cubic germanium telluride (Fm-3m, no. 225), at 2 GPa by r2SCAN+rVV10 → lattice parameter along the a axis 5.873 Å, crystallographic density Dx 6.565 g/cm³, average nearest-neighbor distance ⟨dNN⟩ 2.937 Å [measured: GeTe (Fm-3m) at ambient pressure: a = 6.012 Å (diffraction); GeTe (cubic, Fm-3m) at ambient pressure: density 6.16 g/cm³ (298 K)]
PtNi2In4 (R-3m) by SevenNet-l3i5 (machine-learned potential) → c44 34.68 GPa, isotropic Poisson ratio (VRH) 0.398, polycrystalline longitudinal sound velocity 3.615 km s⁻¹, transverse sound velocity vt of the polycrystalline aggregate 1.488 km s⁻¹, Debye temperature from elastic constants 186.0 K
lutetium niobate (LuNbO4) (P2/c, no. 13) by DFT (r2SCAN) → Debye temperature from elastic constants 444.6 K
Bi1 Sc4 Se3 (I4/mmm, no. 139) by DFT (r2SCAN) → B0 79 GPa